Task: estimate the PBE+D3(BJ) result for 2H-WSe2 in P63/mmc (+1% biaxial strain in the (0001) plane, other dimensions held).
Answer: ε(0) 13.3
In experiments on unstrained WSe2 (P63/mmc), the static permittivity is 16 (in the basal plane).

Q: What does DFT (PBE) give for orthorhombic Ga<sub>2</sub>AlP<sub>3</sub> in No. 44 (shear strain of +4.5% between the [001] and [100] directions)?
A: The ε(0) is 12.1.

Q: What does DFT (PBEsol) give for vacancy-ordered double perovskite Cs2PtCl6 (uniaxial strain ε = -0.5% along [111])?
A: The ε(0) is 5.6.

Task: estimate the DFT (r2SCAN) result for cubic BAs in F-43m.
Answer: ε(0) 9.4

Q: What does DFT (PBE) give for rhombohedral Zn<sub>2</sub>SSe in No. 160?
A: The ε(0) is 10.1.

Task: estimate the DFT (PBEsol) result for rhombohedral GaAl<sub>4</sub>N<sub>5</sub> in No. 160.
Answer: ε(0) 8.9

Q: What does DFT (PBEsol) give for tetragonal MgZnO<sub>2</sub> in No. 123?
A: The ε(0) is 16.1.

Task: estimate the DFT (PBEsol) result for monoclinic YSc<sub>2</sub>InN<sub>4</sub> in No. 10 (remark: doubtful).
Answer: ε(0) 52.8

Task: estimate the DFT (PBE) result for tetragonal GaAlP<sub>2</sub> in No. 115 (biaxially strained by +1% in the (001) plane).
Answer: ε(0) 11.8

Task: estimate the DFT (PBEsol) result for ScGaN2 in R-3m (+0.5% biaxial strain in the (0001) plane).
Answer: ε(0) 47.4

Q: What does DFT (PBEsol) give for TiO2-II in Pbcn?
A: The ε(0) is 65.9.
Measurements on TiO2 (rutile, P42/mnm) find a static permittivity of 173 (single crystal, along the principal crystal axis).

Q: What does DFT (PBEsol) give for wurtzite AlN (shear strain of +0.75% between the [0001] and [1-100] directions)?
A: The ε(0) is 8.6.
In the lab, unstrained AlN (hexagonal, P63mc) shows a static permittivity of 9.1.

Task: estimate the AM05 result for tetragonal MgTiO<sub>3</sub> in No. 99.
Answer: ε(0) 13.0
In the lab, MgTiO3 (R-3) shows a static permittivity of 17 (ceramic, at 5 GHz).

Q: What does DFT (PBEsol) give for tetragonal CsAgO in No. 139 (I-4m2 starting geometry)?
A: The ε(0) is 7.6.

Q: What does DFT (PBE) give for Pb2ZrTiO6 in P4mm (-3% uniaxial strain along [001]) (remark: doubtful)?
A: The ε(0) is 135.0.
In the lab, PbZr0.5Ti0.5O3 (tetragonal perovskite, mainly c-axis oriented, slight rhombohedral content, P4mm) shows a static permittivity of 250 (film, along c, 300 K, LCR meter).

Task: estimate the DFT (PBEsol) result for tetragonal MgSiSb<sub>2</sub> in No. 122 (remark: doubtful).
Answer: ε(0) 14.8

Task: estimate the DFT (PBEsol) result for tetragonal Y<sub>2</sub>Zr<sub>2</sub>O<sub>5</sub>Se<sub>2</sub> in No. 139 (at a pressure of 4 GPa).
Answer: ε(0) 16.1

Task: estimate the PBE+D3(BJ) result for rock-salt KF.
Answer: ε(0) 5.9
When KF (Fm-3m) is measured, the static permittivity is 5.5 (NaCl type, infrared reflectivity oscillator fit).

Q: What does DFT (PBEsol) give for CsHClF in Ima2?
A: The ε(0) is 6.6.

Q: What does DFT (PBE) give for rock-salt ZnO in Fm-3m (+4.5% shear strain between [110] and [001])?
A: The ε(0) is 30.6.
In the lab, unstrained ZnO (wurtzite, P63mc) shows a static permittivity of 9.

Q: What does PBE+D3(BJ) give for tetragonal BiOI in P4/nmm?
A: The ε(0) is 43.6.

Q: What does DFT (r2SCAN) give for tetragonal Sr<sub>2</sub>MgWO<sub>6</sub> (-3% biaxial strain parallel to (001), zero out-of-plane strain)?
A: The ε(0) is 16.4.

Q: What does DFT (PBEsol) give for cubic CdGa<sub>2</sub>S<sub>4</sub> in No. 227 (cell parameters taken from CdIn<sub>2</sub>S<sub>4</sub>) (remark: doubtful)?
A: The ε(0) is 23.1.
Experiment gives unstrained CdGa2S4 (I-4) a static permittivity of 9.6 (along c, 300 K).

Task: estimate the DFT (PBEsol) result for antifluorite Na<sub>2</sub>Se (biaxially strained by +2% in the (110) plane).
Answer: ε(0) 7.5

Q: What does PBE+D3(BJ) give for BeBr2 in Ibam?
A: The ε(0) is 4.1.

Task: estimate the DFT (PBEsol) result for monoclinic Sc<sub>3</sub>InAlN<sub>5</sub> in No. 8 (cell parameters taken from Sc<sub>3</sub>GaAlN<sub>5</sub>).
Answer: ε(0) 34.0

Task: estimate the DFT (PBEsol) result for tetragonal Hf<sub>3</sub>ZrO<sub>8</sub> in No. 111 (biaxially strained by +1% in the (001) plane).
Answer: ε(0) 109.4

Task: estimate the DFT (PBEsol) result for K4Ag2AsBi in Amm2 (+3% biaxial strain in the (001) plane) (remark: doubtful).
Answer: ε(0) 13.4

Q: What does DFT (PBEsol) give for rhombohedral BaTiO3 in R3m (remark: doubtful)?
A: The ε(0) is 59.7.
In experiments on it, the static permittivity is 500 (trigonal perovskite, 173 to 203 K, approximate, below 100 MHz).

Q: What does DFT (PBE) give for alpha-CsCl in Pm-3m (+1.5% biaxial strain in the (001) plane, other dimensions held)?
A: The ε(0) is 11.4.
Experimentally, unstrained CsCl (Pm-3m) has a static permittivity of 7.2 (table mostly at 300 K).

Task: estimate the DFT (PBE) result for tetragonal HgZnSiS<sub>4</sub> in No. 82.
Answer: ε(0) 12.4

Q: What does DFT (PBE) give for monoclinic OsRuAs<sub>4</sub> in No. 10 (remark: doubtful)?
A: The ε(0) is 36.1.